{"formula": "Ga₅PAs₄", "sg": "R3m", "xc": "DFT-PBE", "computed bandgap [eV]": 0.7, "experiment": "GaP0.2As0.8 (alloy, F-43m): band gap = 1.65 eV (300 K, direct, electroreflectance)"}
{"formula": "Ti₂TaHfSi₄", "sg": "Pmm2", "xc": "DFT (r2SCAN)", "computed bandgap [eV]": 0.0}
{"formula": "AlInCu₂O₄", "sg": "C2/m", "xc": "DFT-PBEsol", "conduction-band effective mass [m_e]": 0.53}
{"formula": "ZrSiO₄", "sg": "Ima2", "xc": "rigid-ion Morse (force field)", "average volume per atom [Å³/atom]": 27, "experiment": "ZrSiO4 (I41/amd): volume = 10.90 Å³/atom (diffraction)"}
{"formula": "Ti₂SrBaO₆", "sg": "I4mm", "xc": "revPBE", "remark": "doubtful: it includes the strain energy of another functional's geometry", "ΔH_f [eV per atom]": -3.1}
{"formula": "3R-CaGe₂", "sg": "R-3m", "xc": "DFT-PBEsol", "mass density [g/cm^3]": 4.360, "mean nearest-neighbour (NN) spacing [Å]": 2.716, "lattice constant a [Å]": 3.955, "c-axis length [Å]": 15.63, "shortest Ca–X distance (X any atom) [Å]": 3.068}
{"formula": "Cu₈HfSc₃", "sg": "R3m", "xc": "PBE+rVV10L", "DOS within ~0.4 eV of E_F [states/eV per atom]": 0.891}
{"formula": "SnGaLu", "sg": "Imma", "case": "at 3 gigapascals", "xc": "PBE+D3(BJ)", "DOS within ~0.2 eV of E_F [states/eV per atom]": 0.464}
{"formula": "FeCoB2", "sg": "P21/m", "case": "+4.5% uniaxial strain along [001]", "xc": "revPBE", "DOS within ~0.2 eV of E_F [states/eV per atom]": 0.632, "spin polarization around the Fermi energy [%]": -65.72, "largest local magnetic moment (spin contribution) [μ_B]": 1.168}
{"formula": "W₄S₅Se₃", "sg": "Cm", "case": "+3% biaxial strain in (100), no Poisson relaxation", "xc": "PBE+D3(BJ)", "mean nearest-neighbour (NN) spacing [Å]": 2.460, "min. W–1NN distance [Å]": 2.426, "longest W bond length in the first coordination shell [Å]": 2.560}
{"formula": "MoW", "sg": "Cmme", "case": "under biaxial strain of +1.6% in the (001) plane", "xc": "SevenNet-0 (machine-learned potential)", "remark": "without LO-TO splitting", "highest phonon wavenumber at q = 0 (without LO–TO splitting) [cm^-1]": 154}
{"formula": "PbSi₂C₂Sn", "sg": "Imm2", "xc": "r2SCAN+rVV10", "computed bandgap [eV]": 0.0}
{"formula": "FeNiB2", "sg": "Amm2", "xc": "DFT-PBEsol", "lattice constant a [Å]": 2.992, "b [Å]": 2.852, "c-axis length [Å]": 7.262, "mass density [g/cm^3]": 7.298, "mean nearest-neighbour (NN) spacing [Å]": 1.950, "min. Ni–1NN distance [Å]": 2.066}
{"formula": "AlIn₃P₄", "sg": "R3m", "case": "under biaxial strain of +2% in the (0001) plane", "xc": "PET-OMAD-S (machine-learned potential)", "average volume per atom [Å³/atom]": 25}
{"formula": "Zn₄S₃Se", "sg": "Pm", "xc": "DFT-PBEsol", "static dielectric constant κ": 9}
{"formula": "VCu₃SeS₃", "sg": "R3m", "case": "under biaxial strain of +2.25% in the (0001) plane", "xc": "DFT-PBEsol", "ΔE vs. the undeformed cell [meV/atom]": 4.182, "average in-plane stress (tensile positive) [GPa]": 1.641}
{"formula": "CuMgP", "sg": "P-62m", "xc": "DFT-PBE", "ΔH_f [eV per atom]": -0.4}
{"formula": "GaSe", "case": "sheet, -0.8% biaxial strain in its plane", "xc": "HSE06@PBE", "computed smallest valence-to-conduction band gap at the same k-point [eV]": 3.269}
{"formula": "Cu2HgSnO4", "sg": "I-42m", "xc": "SevenNet-0 (machine-learned potential)", "ΔH_f [eV per atom]": -0.7}
{"formula": "Pt₂Co₂SiTi₃", "sg": "Pm", "xc": "DFT-PBEsol", "mean first-shell distance at the Ti site [Å]": 2.599}
{"formula": "Pb₃CdO₄", "sg": "P4mm", "case": "at the lattice parameters of CdSn₃O₄", "xc": "PBE+D3", "hole effective mass (harmonic mean over directions) [m_e]": 1.034}
{"formula": "CuMgO₂", "sg": "Pm", "xc": "SevenNet-0 (machine-learned potential)", "average volume per atom [Å³/atom]": 13}
{"formula": "w-InN", "xc": "DFT (LDA)", "lowest zone-centre optic mode frequency (negative when imaginary) [cm^-1]": 85.29}
{"formula": "hexagonal WO₃", "sg": "P6/mmm", "xc": "PET-OMat-S (machine-learned potential)", "incompressibility [GPa]": 169, "experiment": "WO3 (P21/c): bulk modulus = 27 GPa"}